DFT results

Within HSE12, Ag₂CuO (space group C2/m) is found to have a volume of 14.0 Å³/atom.
In2Al4Sb3As3 (space group P3m1) was studied in HSE06 hybrid DFT, where its volume equals 27.7 Å³/atom.
Within r2SCAN meta-GGA, GaHf₂N (space group P6₃/mmc) is found to have a volume of 15.4 Å³/atom.
Within DFT (PBEsol), Al₃In₄NP₆ (space group R3m) is found to have a volume of 21.7 Å³/atom.
Within DFT (PBEsol), Hg₆SSeTe₄ (space group P3m1) is found to have a volume of 32.0 Å³/atom.
Ga₂In₂P₃As (space group Fmm2) was studied in MACE-MPA-0 (machine-learned potential), where its volume equals 24.4 Å³/atom.
Ni₂TiCoN (space group P4/mmm) was studied in DFT (PBEsol) (remark: doubtful), where its volume equals 10.6 Å³/atom.
Zr₃N₂ (space group R3̄m) (external pressure of 4.5 GPa) was studied in PET-OMat-S (machine-learned potential), where its volume equals 14.3 Å³/atom.
Within PET-OMat-S (machine-learned potential), PbZnCu₂Te₄ (space group I4̄2m) is found to have a volume of 30.2 Å³/atom.
GaAl₂Co₃ (space group P3̄m1) was studied in PET-OMAD-S (machine-learned potential), where its volume equals 11.3 Å³/atom.
Within CHGNet 0.3.0 (machine-learned potential), MgCd (space group P4/mmm) is found to have a volume of 21.6 Å³/atom. In experiments on MgCd (Pmma), the volume is 21.31 Å³/atom (diffraction).
Mo₄HfSc (space group F4̄3m) (external pressure of 10 GPa) was studied in TM, where its volume equals 17.0 Å³/atom.